{"formula": "ScTe", "sg": "P63/mmc", "case": "+3% uniaxial strain along [0001]", "xc": "r²SCAN", "mean atomic volume [A^3/atom]": 26, "measured": "unstrained ScTe (P63/mmc): volume 24.71 Å³/atom (293 K, diffraction)"}
{"formula": "PtPdTe2", "sg": "P-3m1, No. 164", "case": "under an applied pressure of 4 GPa", "xc": "r²SCAN", "DOS within ~0.2 eV of E_F [states/eV per atom]": 0.470}
{"formula": "Nb3Ta4C7", "sg": "R-3m, No. 166", "case": "+2% (0001) biaxial strain, out-of-plane dimension fixed", "xc": "PET-OMat-S (machine-learned potential)", "total energy per atom referenced to zero strain [meV/atom]": 18.38, "mean biaxial stress (tension positive) [GPa]": 12.55}
{"formula": "rock-salt SnSb", "sg": "Fm-3m", "case": "+1% uniaxial strain along [001]", "xc": "PBEsol", "mean atomic volume [A^3/atom]": 28, "measured": "unstrained SnSb (Fm-3m): volume 28.79 Å³/atom (diffraction)"}
{"formula": "ReWO6", "sg": "P4/mmm, No. 123", "xc": "PBEsol", "DOS within ~0.2 eV of E_F [states/eV per atom]": 0.169, "Hill shear modulus [GPa]": 129.2, "isotropic Young's modulus in the Voigt–Reuss–Hill (VRH) scheme [GPa]": 331.1, "Poisson's ratio (Hill)": 0.281, "isotropic aggregate V_P [km s⁻¹]": 7.720, "polycrystalline shear wave velocity [km s⁻¹]": 4.260}
{"formula": "HgO", "sg": "F-43m, No. 216", "xc": "PW91", "calculated band gap [eV]": 0.0, "measured": "HgO (Pnma): band gap 2.15 eV (300 K)"}
{"formula": "CaSrSi", "sg": "Pnma, No. 62", "case": "(001) plane strained biaxially by +2%", "xc": "r²SCAN", "directionally averaged hole effective mass (harmonic mean) [m_e]": 0.502, "total energy per atom referenced to zero strain [meV/atom]": 4.635, "mean biaxial stress (tension positive) [GPa]": 1.225}
{"formula": "Al5Cr", "sg": "R-3c, No. 167", "xc": "PET-OMat-S (machine-learned potential)", "lowest optical-branch frequency at the BZ center (negative for an imaginary mode) [cm^-1]": 139.9}